DFT results

PBE predicts that HfPtS4 [P2/m] has a calculated band gap of 0.73 eV.
SCAN predicts that ordered LiTa0.5Nb0.5O3 [R3] has a calculated band gap of 4.52 eV.
HSE06@PBE gives BaAlBO3F2 [P-62c] (+1.5% [0001] uniaxial strain) a calculated band gap of 8.19 eV. Measurements on unstrained BaAlBO3F2 (P-62c) find an optical gap of 7.52 eV (UV absorption edge).
HSE06@PBE gives ordered Ga0.75Al0.25N [Pmc21] a calculated band gap of 3.47 eV. In the lab, Ga0.75Al0.25N (alloy, P63mc) shows a band gap of 3.95 eV (film, 106 nm, 300 K, spectroscopic ellipsometry).
HSEsol predicts that a sheet of Ti3SnS8 has a calculated band gap of 0.42 eV.
PBEsol predicts that SnSi2C3 [I-4m2] (+1.2% (001) biaxial strain) has a calculated band gap of 1.16 eV.
PBE0 predicts that ordered AlAs0.5P0.5 [P-4m2] has a calculated band gap of 2.63 eV.
PBE gives ordered CuIn0.5Al0.5O2 [P-3m1] (-0.8% (0001) biaxial strain) a calculated band gap of 0.71 eV.
revTPSS predicts that GeSi3C3Sn [P3m1] (+1.6% uniaxial strain along [11-20]) has a calculated band gap of 0.00 eV.
HSE06 gives B2NP [P3m1] a calculated band gap of 1.02 eV.
PBE0 predicts that 2H-WSe2 [P63/mmc] ((0001)-plane biaxial strain: +2%, cell clamped out of plane) has a calculated band gap of 2.04 eV. Experiment gives unstrained WSe2 (P63/mmc) a band gap of 1.2 eV (indirect).
r²SCAN predicts that KLaSn2O6 [P4/mmm] (+1% (001) biaxial strain) has a calculated band gap of 2.09 eV.
HSE06@PBE gives CsAu3O2 [P-3m1] ((10-10)-plane biaxial strain: -2.25%, cell clamped out of plane) a calculated band gap of 2.72 eV.
r²SCAN gives h-WO3 [P6/mmm] (5 GPa) a calculated band gap of 1.00 eV. In experiments on WO3 (P6/mmm), the band gap is 2.81 eV (nanostructure, UV-vis diffuse reflectance).
PBE gives Re3Ir [I4/mmm] (+2% biaxial strain in the (001) plane, other dimensions held) a calculated band gap of 0.00 eV.
r²SCAN gives Y2ZnSe4 [Fd-3m] a calculated band gap of 0.62 eV.
WC predicts that GaAl3Sb2As2 [Pm] (+2% uniaxial strain along [010]) has a calculated band gap of 0.26 eV.
PBE predicts that a sheet of Sc2SeTe2 has a calculated band gap of 0.72 eV.
PBE+D4+SOC predicts that t-Se has a calculated band gap of 0.36 eV. Experiment gives it a band gap of 1.8 eV (0 K).
r²SCAN gives AgAl [Pm] (-1.5% (001) biaxial strain) a calculated band gap of 0.00 eV.
GLLB-SC gives Cd3Zn3Se2Te4 [P3m1] (ε = +3% along [1-100], all other strain components zero) a calculated band gap of 0.58 eV.
r²SCAN gives NaTa2O5 [Pmmn] (on the lattice of NaV2O5) (remark: doubtful: a missing or small moment may come from starting with too little spin, or none) a calculated band gap of 0.00 eV.
PBE predicts that PbCdS2 [Pmn21] has a calculated band gap of 1.12 eV.
PBEsol predicts that Ta2O5 [Pbam] has a calculated band gap of 3.04 eV. Experiment gives Ta2O5 (phase not stated) a band gap of 4.0 eV (n-type).